{"formula": "Zn2Cd2PS2Br", "sg": "#4", "xc": "r2SCANh", "formation energy [eV per atom]": -0.7}
{"formula": "nickel rhodium oxide (Ni17Rh2O20)", "sg": "#2", "xc": "r2SCAN+U", "bulk modulus [GPa]": 202}
{"formula": "MoYSbO6", "sg": "#113", "xc": "r2SCAN+U+rVV10", "volume [Å³ per atom]": 14}
{"formula": "Ag2KSbS4", "sg": "#121", "xc": "r2SCAN+rVV10", "density [g/cm³]": 4.26, "energy above competing phases [meV/atom]": 8, "cohesive energy [eV/atom]": 3.27}
{"formula": "Sc7AuBi8Sr16O48", "sg": "#2", "xc": "r2SCANh", "calculated band gap [eV]": 1.4}
{"formula": "molybdenum palladium gold nitride (Mo4PdAuN2)", "sg": "#10", "case": "(001) surface", "xc": "r2SCAN", "work function [eV]": 5.0}
{"formula": "titanium niobium oxide (Ti2NbO3)", "sg": "#123", "xc": "r2SCAN", "remark": "the magnetic order is undecided", "largest atomic moment [μB]": 0.08, "magnetisation [T]": 0.05, "size of the spin polarisation at Fermi level [%]": 9, "lead of parallel spins over the best other order [meV per magnetic atom]": 1}
{"formula": "strontium germanate", "sg": "#206", "xc": "PBEsol", "volume [Å³ per atom]": 13, "lab value": "SrGeO3 (C2/c): volume = 15.91 Å³/atom (293 K, diffraction)"}
{"formula": "Cu2BeSiTe3Se", "sg": "P1", "case": "(100) surface", "xc": "r2SCAN", "surface energy [J/m²]": 0.4}
{"formula": "Al16Ga8In7SbO48", "sg": "#3", "xc": "HSE06", "volume [Å³ per atom]": 12}
{"formula": "barium scandium technetium oxide (Ba4Sc3TcO12)", "sg": "#65", "xc": "r2SCAN", "shear modulus [GPa]": 81, "Young's modulus [GPa]": 200}
{"formula": "Cu24Al7Te", "sg": "Pm-3m", "xc": "r2SCAN", "density [g/cm³]": 7.70, "energy above competing phases [meV/atom]": 68, "cohesive energy [eV/atom]": 3.90, "states at Fermi level [per eV per atom]": 0.29}
{"formula": "praseodymium iron antimonide (Pr3Fe2Sb6)", "sg": "#13", "xc": "r2SCAN", "remark": "4f moments left out", "magnetic moment [μB per atom]": 0.0}
{"formula": "brucite magnesium hydroxide", "sg": "#164", "case": "(0001) surface", "xc": "r2SCAN+rVV10", "surface energy [J/m²]": 0.3}
{"formula": "barium scandium oxide (BaSc3O5)", "sg": "#63", "case": "(132) surface", "xc": "r2SCAN", "work function [eV]": 2.4}
{"formula": "lead tin telluride (PbSn7Te8)", "sg": "#160", "xc": "r2SCAN+rVV10", "formation energy [eV per atom]": -0.3}
{"formula": "cubic BaSnO3", "sg": "Pm-3m", "xc": "PBEsol", "calculated band gap [eV]": 0.8, "lab value": "band gap = 2.95 eV (cubic perovskite, single crystal, optical transmission)"}
{"formula": "beryllium zirconium nitride (Be4ZrN4)", "sg": "#13", "xc": "r2SCAN", "formation energy [eV per atom]": -1.2}
{"formula": "cobalt disilicide", "sg": "#123", "xc": "r2SCAN", "formation energy [eV per atom]": -0.2, "lab value": "CoSi2 (Fm-3m): formation enthalpy = -24.6 kcal/mol (298 K)"}
{"formula": "Ga2MgSiP4", "sg": "#31", "xc": "the Wannier-Mott model (on r2SCAN's masses and permittivity)", "remark": "by the Wannier-Mott model", "calculated binding energy of the exciton that the optical gap counts [eV]": 0.03}
{"formula": "Bi2SeS2", "sg": "#62", "xc": "the study of doping limits (r2SCAN, against HSE06's band edges)", "n-type doping limit below the conduction-band bottom [eV]": 0.07}
{"formula": "TaNi2Be intermetallic", "sg": "#194", "case": "(0001) surface, spin polarisation off", "xc": "PBEsol", "surface energy [J/m²]": 2.9}
{"formula": "Ti5SiSb3", "sg": "#193", "xc": "PBEsol", "formation energy [eV per atom]": -0.7}
{"formula": "strontium tantalum nitride (Sr4TaN4)", "sg": "#2", "xc": "r2SCAN", "density [g/cm³]": 5.44, "energy above competing phases [meV/atom]": 4, "cohesive energy [eV/atom]": 4.94}